Within r2SCAN, NbNiAg [P4/nmm] is found to have a calculated energy band gap of 0.00 eV.

ZrWTeO₈ [P1] was studied in HSE06, where its calculated energy band gap equals 3.22 eV.

NaMoAs [P63/m] was studied in HSE06, where its calculated energy band gap equals 0.23 eV.

LiCu₂SbO₄ [C2/c] was studied in HSE06, where its calculated energy band gap equals 1.91 eV.

Within r2SCAN, B₆Sb [R3̄m] is found to have a calculated energy band gap of 2.29 eV.

bismuth diselenide (BiSe₂) [C2/m] (spin-unpolarized) was studied in rev-vdW-DF2, where its calculated energy band gap equals 0.00 eV.

CuMg₁₂Zn₂MoTe₁₆ [I4̄2m] was studied in HSE06, where its calculated energy band gap equals 1.07 eV.

LaRhAs [I4₁md] was studied in HSE06, where its calculated energy band gap equals 0.00 eV.

Bi₁₂RhTa₂ReO₂₈ [P1] was studied in HSE06, where its calculated energy band gap equals 2.02 eV.

Within r2SCAN, LiSc2C [P3m1] is found to have a calculated energy band gap of 0.00 eV.

Within r2SCAN, NaSrPd₄Si₄ [Cmmm] is found to have a calculated energy band gap of 0.00 eV.

Within QSGW, NaSr6O6F [R-3] is found to have a calculated energy band gap of 7.55 eV.

Within r2SCAN, Pd4Bi [R-3m] is found to have a calculated energy band gap of 0.00 eV.

Within r2SCAN, Y5Pt2In4 [Pbam] is found to have a calculated energy band gap of 0.00 eV.

Within HSE06, Ta2W2O11 [R-3m] is found to have a calculated energy band gap of 4.33 eV.

Within r2SCAN, normal spinel magnesium orthostannate is found to have a calculated energy band gap of 2.73 eV.

KMgHfF₇ [Cmcm] was studied in HSE06, where its calculated energy band gap equals 9.11 eV.

Within r2SCAN+rVV10, La₆SnTe₇ [P1̄] is found to have a calculated energy band gap of 0.52 eV.

Within HSE06, K₂PdSnSe₄ [I4/mcm] is found to have a calculated energy band gap of 2.12 eV.

Within r2SCAN, ScNi [Pm3̄m] is found to have a calculated energy band gap of 0.00 eV.

Within HSE06+D3, Mg2AsCl [R-3m] is found to have a calculated energy band gap of 2.80 eV.

Within r2SCAN0, Ca₇PbTe₈F₄₈ [R3m] is found to have a calculated energy band gap of 6.82 eV.

Within HSE06, Rb₄Y₂CdHfO₈ [C2/m] is found to have a calculated energy band gap of 4.44 eV.

Within HSE06, KZnP [P6₃/mmc] is found to have a calculated energy band gap of 1.69 eV.

Cu₉O₄ [R3̄m] was studied in r2SCAN, where its calculated energy band gap equals 0.00 eV.

Ba₇Ca(O₂)₈ [I4̄2m] was studied in HSE06, where its calculated energy band gap equals 4.13 eV.

Rb4CrSe4 [P42/nmc] was studied in HSE06, where its calculated energy band gap equals 1.88 eV.

Within HSE06, half-Heusler HfNiSn [F-43m] is found to have a calculated energy band gap of 0.47 eV. Measurements on it find a band gap of 0.49 eV (roughly, above 200 K, from the activation of conduction, on a single crystal).

Within HSE06, Cd₂TeS [Pmc2₁] is found to have a calculated energy band gap of 1.03 eV.

GeWO5 [P4/n] was studied in HSE06, where its calculated energy band gap equals 4.82 eV.

ScGa₃O₆ [R3] was studied in PBE0, where its calculated energy band gap equals 5.92 eV.

Within HSE06 with spin-orbit coupling, Cu₂BeGeSe₄ [I4̄2m] is found to have a calculated energy band gap of 0.65 eV.